[r2SCAN meta-GGA] SrGa2Se4 (strontium selenogallate) (space group #66), ε_biax = +2.4% in the (010) plane: calculated bandgap energy = 2.19 eV
[GLLB-SC] Al2GaN3 (space group #156), ε_biax = -2% in the (0001) plane: hole effective mass m_h* harmonically averaged over directions = 0.728 m0
[GGA-PBEsol] GaFeLa2O6 (space group #148): maximum spin magnetic moment on a single atom = 3.915 μB
[PET-OMAD-S+D3(BJ) (machine-learned potential)] SbAlSe2Te (space group R3m): isotropic shear modulus μ (Hill approximation) = 22.22 GPa, Hill-averaged Young's modulus = 57.93 GPa, elastic constant C11 = 84.58 GPa, elastic constant C12 = 36.36 GPa, elastic constant C13 = 34.64 GPa, elastic constant C33 = 66.18 GPa
[GGA-PBEsol] rock salt cadmium(II) telluride (space group #225) (remark: doubtful): mean nearest-neighbour (NN) spacing = 2.992 Å
[PET-OMat-S (machine-learned potential)] SrZrPd4Ga4 (space group P4mm): formation enthalpy = -0.61 eV per atom
[LDA (VWN)] LaAlO3 (lanthanum aluminium oxide) (space group #74), applied [100]–[010] shear of +2.25%: calculated bandgap energy = 3.89 eV; vs measured: unstrained LaAlO3 (R-3c): band gap 5.6 eV (single crystal, optical measurement)
[DFT-LDA] zinc blende boron nitride, at 4.5 GPa: calculated bandgap energy = 4.43 eV; vs measured: BN (cubic, F-43m) at ambient pressure: band gap 6.0 eV (uncertainty 0.5 eV, X-ray emission spectra)
[rSCAN] Al3ScO6 (space group #146): calculated direct gap E_g,dir = 5.851 eV
[PET-OMat-S (machine-learned potential)] Li2Sb (space group #129): formation enthalpy = -0.49 eV per atom
[PBE+D3(BJ)] AgO4I (space group #121), +1% (001) biaxial strain, out-of-plane dimension fixed: mean nearest-neighbour (NN) spacing = 1.921 Å, distance from oxygen to the closest atom in its first coordination shell = 1.811 Å, d_max from O to its first coordination shell = 1.811 Å
[GGA-PBEsol] HgCd5STe5 (space group #8): calculated bandgap energy = 0.28 eV
[GGA-PBEsol] Al2ZnP2I2 (space group #5), ε_biax = +2% in the (001) plane: calculated bandgap energy = 0.90 eV
[GGA-PBEsol] MgPbSe2 (space group #166), at 1 GPa: volume = 23.9 Å3/atom
[PET-OMAD-S (machine-learned potential)] AlInAsSb (space group #25), ε_biax = +3% in the (100) plane: elastic strain energy = 14.91 meV per atom, average in-plane stress (σ_xx + σ_yy)/2 (tensile > 0) = 2.711 GPa
[GGA-PBE] Sn2SbNbO6 (space group #123): calculated density = 6.345 g/cm³, mean nearest-neighbour (NN) spacing = 2.215 Å, lattice parameter along the a axis = 4.149 Å, unit-cell parameter c = 8.332 Å, average distance from the Sb site to its 6 nearest neighbors = 2.115 Å